When Ge₂SSe [No. 11] is calculated with PET-MAD-S 1.6 (machine-learned potential) (remark: doubtful: it includes the strain energy of another functional's geometry), the formation energy is -0.2 eV atom⁻¹.

When Ge₂ZrTiO₈ [No. 21] is calculated with SevenNet-l3i5 (machine-learned potential), the formation energy is -2.3 eV atom⁻¹.

When NbWS₄ [No. 8] is calculated with PET-OMat-S (machine-learned potential) (remark: doubtful: it includes the strain energy of another functional's geometry), the formation energy is -0.9 eV atom⁻¹.

When Zn₅Se₄Te [No. 160] is calculated with DFT-PBEsol (remark: doubtful: it includes the strain energy of another functional's geometry), the formation energy is -0.5 eV atom⁻¹.

When MnV3Al2B4 [Cm] is calculated with DFT-r2SCAN, the formation energy is -0.6 eV atom⁻¹.

We ran MACE-MPA-0 (machine-learned potential) on NbNO [No. 109] and found that its formation energy is -1.7 eV atom⁻¹.

As measured, TaS2 (P63/mmc) has a formation enthalpy of -354 kJ/mol (powder, Kubaschewski's thermochemical tables). When 2H-TaS₂ [No. 194] is calculated with DFT-r2SCAN (remark: doubtful: it includes the strain energy of another functional's geometry), the formation energy is -1.2 eV atom⁻¹.

When Mg₃Au [No. 194] is calculated with DFT-PBEsol, the formation energy is -0.4 eV atom⁻¹.